La₂SiGe in P2₁/m
functional: HSE06 hybrid DFT
density of states within about 0.4 eV of the Fermi level: 0.616 states/eV per atom
energy of mixing from LaGe and LaSi in the Cmcm structure: 7.205 meV/atom

Nb₂V₃Al in P6₃/mmc
functional: HSE06 hybrid DFT
remark: doubtful: it includes the strain energy of another functional's geometry
formation energy: -0.18 eV per atom

ζ′-Au₅Sn, Y atom occupying an Au lattice site (next to 10 Au and 2 Sn), 1 in 20
functional: AM05
remark: doubtful
substitution energy: -2.09 eV

2H-CuAlO2 in P63/mmc, Ti substituting for Al, 1 in 18
functional: r2SCAN meta-GGA
lattice constant a: 2.859 Å
lattice constant c: 11.30 Å
mean distance from the doped site to its 6 nearest neighbours: 2.017 Å
change in volume per atom: 1.068 %

Hf4GeSi in I422, (100) surface, 6.5 Å film
functional: DFT (PBEsol)
surface energy: 2.72 J/m²

Sc₃PdO in I4/mcm, (100) surface plane, 9.0 Å film
functional: r2SCAN meta-GGA
work function: 2.85 eV

Ag₄SnSe₅, slab cut parallel to the (001) plane, about 8 Å thick, with Ti for the outermost Sn
functional: DFT-LDA
work function: 5.88 eV

V4GaGe in P4/mmm, Sn substituting for Ge, 1 in 4
functional: r2SCAN meta-GGA
density of states within about 0.4 eV of the Fermi level: 0.714 states/eV per atom

Ni₃C (trinickel carbide) in R-3c, O atom occupying a C lattice site, 1 in 8
functional: DFT (PBEsol)
density of states within about 0.4 eV of the Fermi level: 0.671 states/eV per atom

NbCuSe₂ in P6₃mc, neutral interstitial H, 32-atom cell
functional: optB88-vdW
density of states within about 0.4 eV of the Fermi level: 0.266 states/eV per atom

Ta3Si5C8 in P3m1
functional: DFT (PBEsol)
elastic constant C33: 429.0 GPa
elastic constant C44: 54.00 GPa
Poisson's ratio (Hill average): 0.297

Sn3Sb2Se6 in P-31m, (10-10) surface, 12.1 Å film
functional: HSE12s
remark: doubtful: this k-mesh is coarse for a metal
work function: 4.59 eV

Ga₂SeS in Pm, free-standing 2D crystal, 2 layers
functional: PBEsol+D3(BJ)
hole mass (harmonic mean over directions): 2.997 m_e

Sr₂Cu₄AsSb₃ in P-4m2, neutral Cu vacancy (site 3 of 3), 30-atom cell, from the pure elements
functional: r2SCAN meta-GGA
formation energy: 0.30 eV

Ti₁₀Sn₇ in P-31m, Mo atom occupying a Ti lattice site (14-fold site), 1 in 20
functional: DFT (PBEsol)
substitution energy: 0.72 eV

Ba₃Ti₂MnO₉ in P-3m1, neutral native O interstitial, 45-atom cell, from the pure elements
functional: vdW-DF-C09
remark: doubtful: it includes the strain energy of another functional's geometry
formation energy: 1.59 eV

AgCuF6 in R-3, (11-20) surface, 7.9 Å film
functional: r2SCAN meta-GGA
ionization potential: 8.99 eV

orthorhombic magnesium germanium nitride in Pna2₁
functional: PBEsol0
calculated widest gap near the Fermi level: 4.976 eV
calculated gap between filled and empty levels: 4.976 eV
experiment: MgGeN2 (Pna21): band gap = 4.28 eV (film, optical transmittance)

Co2ZrSi2 in I4/mmm, Bi substituting for Zr, 1 in 5
functional: r2SCAN+rVV10
density of states within about 0.4 eV of the Fermi level: 0.527 states/eV per atom

VSnS₄ in P2₁/c, (001) surface plane, 6.2 Å film
functional: PBEsol+DMFT
calculated band gap: 0.27 eV

WRu3 in I4/mmm, (100) surface, 3.8 Å film
functional: r2SCAN+SOC
surface energy: 3.20 J/m²

Ca₂MgCu₂ in P-3m1, Al atom occupying a Mg lattice site, 1 in 6
functional: DFT (PBEsol)
density of states within about 0.4 eV of the Fermi level: 0.675 states/eV per atom

Pd₁₂Zn₃Bi in P4/mmm, Al atom occupying a Zn lattice site (site 2 of 2), 1 in 6
functional: r2SCAN meta-GGA
lattice constant a: 3.986 Å
lattice constant c: 15.31 Å
mean distance from the doped site to its 12 nearest neighbours: 2.745 Å
change in volume per atom: -0.012 %

Nb5Pt3O in P63/mcm, neutral O vacancy, 36-atom cell, from the pure elements
functional: r2SCAN meta-GGA
remark: doubtful
formation energy: 4.51 eV

Ca₆GaAl in I4/mmm, (100) surface plane, 10.5 Å film
functional: vdW-DF3-opt1
work function: 3.04 eV

TiTe (titanium(II) telluride) in I4₁md, neutral Ti vacancy, 36-atom cell
functional: HSE06 hybrid DFT
calculated gap between filled and empty levels: 0.000 eV

Au₆In₂Sn in C2/m
functional: HSE06 hybrid DFT
remark: doubtful: it includes the strain energy of another functional's geometry
formation energy: -0.12 eV per atom

Cs₄IrO₄ in C2/m
functional: SevenNet-0 (machine-learned potential)
formation energy: -1.19 eV per atom

Hf₅Ru₄Ni in P4/mmm, (101) surface plane, 12.5 Å film
functional: GAM
calculated band gap: 0.00 eV

SrCaIr₄In₄ in Cmmm
functional: DFT (PBEsol)
density: 10.42 g/cm³
mean distance to the nearest neighbour: 2.713 Å
lattice constant a: 6.259 Å
lattice constant b: 11.01 Å
lattice constant c: 6.271 Å
mean distance from Sr to its 16 nearest neighbours: 3.447 Å

FrLi2As, (010) film, about 14 Å thick (on the ordered crystal's own axes), with Ag for the outermost Li
functional: HSEsol
ionization potential: 3.31 eV

Y₂PtAl in P4/mmm, neutral Al vacancy, 32-atom cell
functional: r2SCAN+SOC
density of states within about 0.4 eV of the Fermi level: 0.478 states/eV per atom